Computed values

SevenNet-l3i5 (machine-learned potential) run on hexagonal Nb3ScZr2 [P-62m] finished: volume per atom = 21 Å³ per atom
PET-OMat-S (machine-learned potential) run on Zn3GaAl [P63mc] finished: volume per atom = 16 Å³ per atom
PET-OMat-S+D3(BJ) (machine-learned potential) run on BaAg2SiSe2S2 [Fmm2] finished: volume per atom = 24 Å³ per atom
DFT-LDA run on cubic ordered Al0.75Ga0.25Te [Pm-3m] finished: volume per atom = 24 Å³ per atom
MS-PBEl run on rhombohedral BeCdS4Zn2 [R3m] finished: volume per atom = 20 Å³ per atom
HSE06+D3(BJ) run on trigonal HfS6Ti2 [P-31m] finished: volume per atom = 19 Å³ per atom
TM run on tetragonal O3W [P-421m] finished: volume per atom = 14 Å³ per atom [measured: O3W (P21/c): volume 13.24 Å³/atom (diffraction)]
r²SCAN-L run on BaIr2Cu [R3m] finished: volume per atom = 23 Å³ per atom
DFT (PBEsol) run on alpha-O5V2, -3% (100) biaxial strain finished: volume per atom = 12 Å³ per atom [measured: unstrained O5V2 (Pmmn): volume 12.91 Å³/atom (diffraction)]
DFT (PBEsol) run on ZrTi2O6 [Cm], at 5 GPa finished: volume per atom = 11 Å³ per atom
PET-OMat-S (machine-learned potential) run on CdGaAsSe [R3m] finished: volume per atom = 27 Å³ per atom
MACE-MPA-0 (machine-learned potential) run on tetragonal GeO4Zr [I41md] finished: volume per atom = 12 Å³ per atom [measured: GeO4Zr (I41/a): volume 10.41 Å³/atom (diffraction)]
WC run on tetragonal AgGa2NaTe4 [I-4], -0.75% (001) biaxial strain finished: volume per atom = 32 Å³ per atom
MACE-MPA-0 (machine-learned potential) run on trigonal Co9Ta2Ti [P-3m1] finished: volume per atom = 12 Å³ per atom
r²SCAN+rVV10 run on monoclinic BrIPb [P21/m] finished: volume per atom = 39 Å³ per atom
r2SCAN meta-GGA run on fluorite-type Al2Pt [Fm-3m] finished: volume per atom = 17 Å³ per atom [measured: volume 17.20 Å³/atom (diffraction)]
r²SCAN+SOC run on tetragonal Au2CuPd5 [I4/mmm] finished: volume per atom = 15 Å³ per atom
r2SCAN meta-GGA run on cubic AlCuPdRh [F-43m], +1% (111) biaxial strain finished: volume per atom = 13 Å³ per atom
rVV10 run on ZrW2S2Se4 [C2] finished: volume per atom = 22 Å³ per atom
DFT (PBEsol) run on rocksalt CdS, [001] axis strained uniaxially by +4.5% finished: volume per atom = 20 Å³ per atom [measured: unstrained CdS (F-43m): volume 24.81 Å³/atom (diffraction)]
r²SCAN+D3(BJ) run on trigonal Hf2SSe2Te [P3m1], [11-20] axis strained uniaxially by -0.75% finished: volume per atom = 26 Å³ per atom
r2SCAN meta-GGA run on orthorhombic Cu2GaNi2Zr [Imm2], -1% (001) biaxial strain finished: volume per atom = 13 Å³ per atom
DFT-LDA run on rhombohedral AlSe [R-3m] finished: volume per atom = 24 Å³ per atom
r2SCAN meta-GGA run on hexagonal Ga3Ge2RhZr3 [P-62m] finished: volume per atom = 17 Å³ per atom
r2SCAN meta-GGA run on Y2Ni2Ga [Immm], +0.75% biaxial strain in the (001) plane finished: volume per atom = 18 Å³ per atom
PET-OMAD-S (machine-learned potential) run on tetragonal CaSSe2Zn2 [I-4m2] finished: volume per atom = 25 Å³ per atom
PET-OMAD-S (machine-learned potential) run on tetragonal As4BePb2Zn [I-42m] finished: volume per atom = 25 Å³ per atom
DFT (PBEsol) run on GeSi2N4 [Fd-3m], at 2.5 GPa finished: volume per atom = 9 Å³ per atom
r2SCAN meta-GGA run on orthorhombic GaTi5 [Cmmm], [001] axis strained uniaxially by +1% finished: volume per atom = 17 Å³ per atom
MACE-MPA-0 (machine-learned potential) run on rhombohedral BeTe2Zn [R3m], -1.2% (0001) biaxial strain finished: volume per atom = 26 Å³ per atom
r2SCAN meta-GGA run on tetragonal Ni4Sb4Ti2Zr [I-42m] finished: volume per atom = 19 Å³ per atom
r2SCAN meta-GGA run on tetragonal BiGa2Sb [I-42d] finished: volume per atom = 30 Å³ per atom